First-principles data

Crystal; Space group; Case; Functional; Remark; Calculated Eg [eV]; measured
Sn3AgNi3; Cm; (010) surface plane, 6.1 Å thick film; HSE06; -; 0.00; -
ScGa2AlO6; C2/c; (001) surface, 5.2 Å film; r²SCAN; -; 3.31; -
Sn3NiPd2La3; P-62m; (10-10) surface plane, 19.7 Å thick film; HSE12s; -; 0.00; -
In2AlN2P; Imm2; -; HISS; -; 1.35; -
HgCd4S2Se3; R3m; (11-20) surface plane, 8.5 Å thick film; BLYP; -; 1.43; -
Fe4Mn; P-1; -; PBEsol+DMFT; -; 0.00; -
aluminium nitride (AlN); P4_2/mnm; (110) surface plane, 5.6 Å thick film; PBEsol; -; 1.76; bulk AlN (wurtzite, P63mc): band gap 6.2 eV (298 K)
SnIn2Se; I-42d; -; LDA; -; 0.00; -
GaMgAs; C2; (001) surface plane, 15.0 Å thick film; r2SCAN+D3(BJ)-ATM; doubtful: the cells may differ in a second way, such as a distortion that only some of them made, so their differences needn't come from the stated change; 0.31; -
RuPbO3; P2_1/m; -; HSE06+D3; -; 1.14; -
AlTi4SiC2; P-6m2; (11-20) surface plane, 6.1 Å thick film; HSE06; -; 0.00; -
U2RhC2; I4/mmm; (001) surface, 12.3 Å film; optB86b-vdW; -; 0.00; bulk U2RhC2 (I4/mmm): band gap 0 eV (a metal, no gap)
Zn2AuPd8; C2/m; (001) surface plane, 11.8 Å thick film; PBEsol; -; 0.00; -
Ni2PdFe2Mn; -; slab model of the (110) surface, ca. 7 Å thick, in the ordered crystal's own setting, outermost Mn sites occupied by Co; HSEsol; -; 0.00; -
AgScSr2Te4; P2/m; -; evGW0@r2SCAN; -; 1.56; -
HgTl2SnI4; C2/m; (010) surface, 4.6 Å film; HSE12s; -; 2.92; -
Mg6Pt2Ag; P-3m1; -; r²SCAN; -; 0.00; -
Zn2CdRb2O4; C2/m; (110) surface plane, 13.1 Å thick film; HSE06; doubtful: the cells may differ in a second way, such as a distortion that only some of them made, so their differences needn't come from the stated change; 2.95; -
Sn3NbS8; P2/m; two-dimensional structure, layer number N = 1; PBEsol+DMFT; -; 0.00; -
CoFe6; R-3m; (0001) surface plane, 5.7 Å thick film; HISS; -; 0.00; -
VGe2; P6222; -; r2SCAN+rVV10; -; 0.00; -
Ca2RhZn3; -; (10-10) film, about 9 Å thick (on the ordered crystal's own axes), with Ba for the outermost Ca; HSE06; -; 0.00; -
AgCaAsO4; I-4; (100) surface plane, 11.1 Å thick film; HSE06; -; 3.39; -
Al4NiY2Si2; I4/mmm; (101) surface plane, 8.0 Å thick film; HSE06; -; 0.00; -
Ag6Pt5; C2/m; (001) surface plane, 13.3 Å thick film; HSE12; -; 0.00; -
CuMgCa; Pbcm; (100) surface plane, 5.7 Å thick film; LDA; -; 0.00; -
CuWTa2; -; slab model of the (110) surface, thickness ≈ 9 Å, Pt substituted for the outermost Cu; PBEsol; -; 0.00; -
HfCdF6; Fm-3m; (001) surface plane, 8.4 Å thick film; rev-vdW-DF2; -; 5.15; -
ZnAu3Y4; P4/mmm; -; HSE06; -; 0.00; -
Zr5Fe4Rh; P4/mmm; -; PBEsol+DMFT; -; 0.00; -
RuPb2; I4/mcm; -; HISS; -; 0.00; -
Ga6P5As; P31m; -; HSE06; -; 1.99; -